## rock-salt hafnium carbide
BLYP results
bulk modulus: 220 GPa
measured: bulk modulus = 241 GPa (298 K)

## CrVO4-type indium vanadate
MS2 results
bulk modulus: 84 GPa
measured: bulk modulus = 69 GPa (powder, synchrotron X-ray diffraction in a diamond-anvil cell)

## chalcopyrite copper gallium telluride (I-42d)
PBE+D3 results
bulk modulus: 55 GPa
measured: bulk modulus = 51.5 GPa (from speeds of sound)

## chalcopyrite zinc silicon phosphide (I-42d), on the r2SCAN structure
RPA results
bulk modulus: 94 GPa
measured: bulk modulus = 97.5 GPa (powder)

## rock-salt lanthanum monotelluride (Fm-3m)
SCAN results
bulk modulus: 58 GPa
measured: bulk modulus = 60.6 GPa

## diaspore (aluminum oxyhydroxide)
BLYP results
bulk modulus: 130 GPa
measured: bulk modulus = 145.3 GPa (ultrasonics by Haussühl)

## Re2P (Pnma)
PBE+D3 results
bulk modulus: 321 GPa
measured: bulk modulus = 304 GPa (powder)

## inverse spinel nickel ferrite (Imma)
LAK results
bulk modulus: 188 GPa
measured: NiFe2O4 (Fd-3m): bulk modulus = 187.7 GPa (polycrystal, 298 K, adiabatic)

## c-boron nitride
PBEsol results
bulk modulus: 386 GPa
measured: bulk modulus = 400 GPa (zinc blende, 300 K)

## rhodochrosite (manganese carbonate) (R-3c)
revTPSS, Reuss's bound, as under hydrostatic pressure results
bulk modulus: 96 GPa
measured: bulk modulus = 107 GPa

## TbB4 (P4/mbm)
AM05 results
bulk modulus: 188 GPa
measured: bulk modulus = 176.1 GPa (powder, 295 K, diamond-cell XRD to 10 GPa)

## γ-copper(I) bromide (F-43m)
SCAN results
bulk modulus: 50 GPa
measured: bulk modulus = 36.6 GPa (powder, high-pressure neutron diffraction)

## rock-salt EuTe (Fm-3m)
HSEsol results
bulk modulus: 37 GPa
measured: bulk modulus = 40 GPa

## chalcopyrite cadmium germanium arsenide (I-42d)
PET-OMAD, Reuss's bound at 300 K, on a structure that the potential relaxed and DFT didn't results
bulk modulus: 57 GPa
measured: bulk modulus = 69.7 GPa

## chromium(III) oxychloride (CrOCl) (Pmmn)
r2SCAN0, Reuss's bound, as under hydrostatic pressure results
bulk modulus: 14 GPa
measured: bulk modulus = 29 GPa (orthorhombic FeOCl-type layered ambient phase, single crystal, single-crystal x-ray diffraction in diamond anvil cell)

## monazite-(Nd) (neodymium phosphate)
r²SCAN results
bulk modulus: 126 GPa
measured: bulk modulus = 127 GPa (polycrystal)

## rock-salt YbS (Fm-3m)
r2SCAN+D3 results
bulk modulus: 71 GPa
measured: bulk modulus = 74 GPa

## wurtzite copper hydride
revPBE+D3 results
bulk modulus: 134 GPa
measured: bulk modulus = 72.5 GPa (298 K, DAC XRD compression)

## perovskite potassium tantalate
optB88-vdW results
bulk modulus: 197 GPa
measured: bulk modulus = 230 GPa

## gamma-germanium nitride (Fd-3m)
HSEsol results
bulk modulus: 272 GPa
measured: bulk modulus = 295 GPa (γ, spinel, equation of state)

## BaZnF4 (Cmc21)
r2SCAN+D3, Reuss's bound, as under hydrostatic pressure results
bulk modulus: 58 GPa

## cadmium silicon phosphide (CdSiP2) (I-42d)
r2SCAN0 results
bulk modulus: 89 GPa
measured: bulk modulus = 97 GPa (chalcopyrite)

## filled skutterudite Ru4LaP12
vdW-DF-cx results
bulk modulus: 174 GPa
measured: bulk modulus = 172 GPa (filled skutterudite)

## α-magnesium
revPBE results
bulk modulus: 35 GPa
measured: bulk modulus = 35.6 GPa (polycrystal)